Calculated properties

In3AlN4 in Pm
functional: RS-DDH
calculated bandgap energy: 1.43 eV

trigonal Sn2Sc2S5 in P-3m1
functional: r2SCAN
calculated bandgap energy: 0.15 eV

rock salt CdO, [001] axis strained uniaxially by -2.4%
functional: HSE06
calculated bandgap energy: 0.82 eV
experiment: unstrained CdO (Fm-3m): optical gap = 2.2 eV

beta-Cu2HgI4, [001] axis strained by +3%, remaining dimensions unchanged
functional: PBEsol
calculated bandgap energy: 0.57 eV
experiment: Cu2HgI4 (I-42m): band gap = 1.96 eV (film, optical measurement)

rhombohedral Ca2Zn3SSe4 in R3m
functional: PBEsol
calculated bandgap energy: 1.40 eV

beta-cristobalite SiO2 in I-42d, (100) biaxial strain, ε = +1.5%
functional: HSE06
calculated bandgap energy: 7.41 eV
experiment: unstrained SiO2 (amorphous, fused silica): band gap = 9.0 eV (298 K)

cubic ordered Hf0.5Zr0.5Pd2 in F-43m, fixed HfZrNi4 cell
functional: HSE06
calculated bandgap energy: 0.00 eV

tetragonal ordered Ge0.25Si0.75 in P-4m2, (001) biaxial strain, ε = -1.5%
functional: PBEsol
remark: doubtful: the gap is so narrow that the bands may be crossed or inverted
calculated bandgap energy: 0.07 eV

rhombohedral Cd4HgSeTe4 in R3m
functional: r2SCAN
calculated bandgap energy: 0.39 eV

monoclinic Rb2AcYTe4 in P2/m
functional: HSE06
calculated bandgap energy: 2.28 eV

tetragonal Na2HgSiS4 in I-42m, [110] axis strained uniaxially by -1.5%
functional: HSE06
calculated bandgap energy: 2.34 eV

NiAs-type BaO in P63/mmc
functional: AM05
calculated bandgap energy: 2.38 eV
experiment: BaO (phase not stated): band gap = 3.98 eV (2 K, direct, at X)